DFT results

Within PET-OMat-S (machine-learned potential), tetragonal TiAuCu₂ (space group P4/mmm) is found to have an atomic volume of 14.6 Å³/atom. Within DFT (PBE), ScInAlN3 (space group Cc) is found to have an atomic volume of 13.5 Å³/atom. Within SevenNet-l3i5+D3(BJ) (machine-learned potential), orthorhombic ordered Ge₀.₅Si₀.₅O₂ (space group Cmmm) ((001) plane strained biaxially by +2%) is found to have an atomic volume of 8.9 Å³/atom. Within SCAN, monoclinic ordered W₀.₅Mo₀.₅Ge₀.₇₅Si₁.₂₅ (space group Pm) is found to have an atomic volume of 13.9 Å³/atom. Within PET-MAD-S 1.6+D3(BJ) (machine-learned potential), demicheleite-(Br) (BiSBr) ((010) plane strained biaxially by -1%) is found to have an atomic volume of 27.1 Å³/atom. In the lab, unstrained BiSBr (Pnma) shows a volume of 26.00 Å³/atom (diffraction). Within DFT (PBE), monoclinic PtCu₂Al (space group P2/m) is found to have an atomic volume of 13.6 Å³/atom. Within PET-OMat-S (machine-learned potential), PbSiBi2 (space group R3m) is found to have an atomic volume of 35.3 Å³/atom. Within DFT (PBEsol), orthorhombic Ca₂AuSbS₄ (space group Pmmm) (at 1.5 GPa) is found to have an atomic volume of 20.9 Å³/atom. RuAl3 (space group R-3m) was studied in r2SCAN meta-GGA, where its atomic volume equals 15.0 Å³/atom. Within MEAM (force field), Fe3Co2Ni (space group P2/m) (+2% biaxial strain in the (100) plane) is found to have an atomic volume of 11.9 Å³/atom. fcc Ir was studied in DFT (PBEsol), where its atomic volume equals 14.0 Å³/atom. Measurements on it find a volume of 14.15 Å³/atom (diffraction). Within r2SCAN meta-GGA, cubic Mg₂SiO₄ (space group Fd-3m) is found to have an atomic volume of 9.3 Å³/atom. Experimentally, it has a volume of 9.36 Å³/atom (diffraction). trigonal LaScMn₂O₆ (space group P-3m1) was studied in MACE-MPA-0 (machine-learned potential), where its atomic volume equals 13.1 Å³/atom. Within PBE+D3, zinc-blende InP (space group F-43m) is found to have an atomic volume of 26.4 Å³/atom. When InP (F-43m) is measured, the volume is 25.27 Å³/atom (diffraction). Within DFT (PBE), berlinite-type GaPO₄ (-0.5% [11-20] uniaxial strain) is found to have an atomic volume of 13.6 Å³/atom. In experiments on unstrained GaPO4 (P3121), the volume is 12.74 Å³/atom (293 K, diffraction). tetragonal PrBi₂O₄I (space group P4/mmm) (+0.5% [100] uniaxial strain) was studied in SevenNet-l3i5 (machine-learned potential), where its atomic volume equals 19.9 Å³/atom. When unstrained PrBi2O4I (P4/mmm) is measured, the volume is 18.94 Å³/atom (diffraction). Within PBE+D3(BJ), monoclinic ordered W₀.₅Mo₀.₅SSe (space group Pm) ((001) plane strained biaxially by -1%) is found to have an atomic volume of 18.3 Å³/atom. hexagonal Hf₃Al₃C₅ (space group P6₃/mmc) was studied in PET-MAD-S 1.6 (machine-learned potential), where its atomic volume equals 11.9 Å³/atom. Within rSCAN, rock-salt BaSe (space group Fm-3m) is found to have an atomic volume of 36.6 Å³/atom. Experiment gives it a volume of 35.94 Å³/atom (diffraction). NaMn2InTe4 (space group I-42m) (+3% uniaxial strain along [110]) was studied in DFT (PBE), where its atomic volume equals 34.9 Å³/atom. Within PET-MAD-S 1.6 (machine-learned potential), KTlAl2F8 (space group Cmmm) is found to have an atomic volume of 13.3 Å³/atom. In4P3Cl3 (space group P-1) (+2% biaxial strain in the (001) plane) was studied in PBE+D3(BJ), where its atomic volume equals 25.2 Å³/atom. Within PET-OMAD-S (machine-learned potential), trigonal ordered In₀.₅Ga₁.₅BSb₃ (space group P3m1) is found to have an atomic volume of 25.5 Å³/atom. zinc-blende GaN (space group F-43m) was studied in PBE+D3, where its atomic volume equals 11.6 Å³/atom. As measured, GaN (P63mc) has a volume of 11.52 Å³/atom (diffraction). Cr3Fe3GaBi (space group Pm) (-4.5% uniaxial strain along [100]) was studied in DFT (PBEsol) (remark: doubtful), where its atomic volume equals 13.0 Å³/atom. Within DFT-LDA, hexagonal NbC (space group P-6m2) is found to have an atomic volume of 11.2 Å³/atom. Measurements on NbC (Fm-3m) find a volume of 11.16 Å³/atom (diffraction). MnTaO2S2 (space group Pm) (at 8 GPa) was studied in DFT (PBEsol), where its atomic volume equals 13.3 Å³/atom. Within PET-MAD-S 1.6 (machine-learned potential), monoclinic ordered SnS₁.₂₅Se₀.₅Te₀.₂₅ (space group Cm) is found to have an atomic volume of 25.8 Å³/atom. rhombohedral KAsF₆ (+3% [11-20] uniaxial strain) was studied in PBE+D3, where its atomic volume equals 14.5 Å³/atom. When unstrained KAsF6 (R-3) is measured, the volume is 14.17 Å³/atom (291 K, diffraction). Within DFT (PBEsol), cubic Fe₁₅Co (space group Pm-3m) is found to have an atomic volume of 10.9 Å³/atom. Pd (space group Fm-3m) was studied in CHGNet 0.3.0 (machine-learned potential), where its atomic volume equals 15.4 Å³/atom. Experiment gives it a volume of 14.75 Å³/atom (diffraction). tetragonal PbBiSbTe₄ (space group I-4m2) (at 3 GPa) was studied in DFT (PBEsol), where its atomic volume equals 32.3 Å³/atom.